We ran r2SCAN+rVV10 on AgGa3As2Te2 (P-4m2, No. 115) and found that its atomic volume is 26.1 Å^3/atom.

We ran r²SCAN on Ba4Sr2Y3Sb3O18 (P1, No. 1) and found that its atomic volume is 14.7 Å^3/atom.

We ran HSE on Sr(N3)2 (Fddd) and found that its atomic volume is 15.2 Å^3/atom.

We ran r2SCAN+rVV10 on CaLa2Zn8 (Immm) and found that its atomic volume is 20.6 Å^3/atom.

When Cs2Pd2Ag (R-3m, No. 166) is calculated with r2SCAN+rVV10, the atomic volume is 40.2 Å^3/atom.

We ran r²SCAN on chrysoberyl (BeAl2O4) and found that its atomic volume is 8.1 Å^3/atom. When BeAl2O4 (Pnma) is measured, the volume is 8.14 Å³/atom (diffraction).

When Li5ScO4 (Pbca, No. 61) is calculated with r²SCAN, the atomic volume is 10.0 Å^3/atom.

When Ba7MnTa16O48 (P-31m) is calculated with r2SCANh, the atomic volume is 15.2 Å^3/atom.

We ran r²SCAN on TiGaGe (Cmcm, No. 63) and found that its atomic volume is 15.8 Å^3/atom.

When V2GaC (P63/mmc) is calculated with r²SCAN, the atomic volume is 11.8 Å^3/atom.

When As2Te (P-3m1, No. 164) is calculated with r2SCAN+D4, the atomic volume is 25.1 Å^3/atom.

We ran r²SCAN on NaSrHfNbO6 (F-43m, No. 216) and found that its atomic volume is 13.2 Å^3/atom.

We ran r²SCAN on ordered inverse spinel Zn2SnO4 (P4_122, No. 91) and found that its atomic volume is 11.6 Å^3/atom.

We ran HSE on ordered Ge0.5Si0.5O2 (P3_121, No. 152) and found that its atomic volume is 13.5 Å^3/atom.

We ran r2SCAN+rVV10 on Mg2HgTe3 (Cc) and found that its atomic volume is 33.8 Å^3/atom.

We ran r²SCAN on BaRh2Ge4S6 (Pbca, No. 61) and found that its atomic volume is 20.0 Å^3/atom. In the lab, it shows a volume of 19.70 Å³/atom (293 K, diffraction).